DFT results

Q: What does DFT (PBE) give for Y₃C₂I (P-3m1)?
A: The mean atomic volume is 21.0 Å³ per atom.

Q: What does DFT (PBE) give for MgPbSSe (Cm)?
A: The mean atomic volume is 23.9 Å³ per atom.

Task: estimate the DFT (PBEsol) result for TiNbMoSi₆ (P2).
Answer: mean atomic volume 13.8 Å³ per atom

Q: What does DFT (PBEsol) give for TiSnO₄ (P2₁/c)?
A: The mean atomic volume is 10.3 Å³ per atom.

Q: What does DFT (PBE) give for Hf2ZrC3 (Immm)?
A: The mean atomic volume is 12.7 Å³ per atom.

Task: estimate the DFT (PBEsol) result for wurtzite CdTe.
Answer: mean atomic volume 34.2 Å³ per atom
Experimentally, CdTe (F-43m) has a volume of 34.01 Å³/atom (diffraction).

Task: estimate the MEAM (force field) result for B20 AlPt (P213).
Answer: mean atomic volume 14.5 Å³ per atom

Task: estimate the PET-OMat-S (machine-learned potential) result for PdSe2 (Pa-3).
Answer: mean atomic volume 20.6 Å³ per atom
Measurements on PdSe2 (Pbca) find a volume of 21.20 Å³/atom (diffraction).

Task: estimate the SevenNet-0 (machine-learned potential) result for Na₆Li₂HfO₆ (P1).
Answer: mean atomic volume 12.5 Å³ per atom

Task: estimate the MEAM (force field) result for PdNi (R-3m).
Answer: mean atomic volume 13.1 Å³ per atom

Q: What does DFT (PBE) give for ordered Ge₂Sn₀.₅Si₀.₅N₄ (R3m)?
A: The mean atomic volume is 10.5 Å³ per atom.

Q: What does PET-MAD-S 1.6+D3(BJ) (machine-learned potential) give for tetragonal HfO₂?
A: The mean atomic volume is 11.0 Å³ per atom.
In the lab, HfO2 (P21/c) shows a volume of 11.53 Å³/atom (diffraction).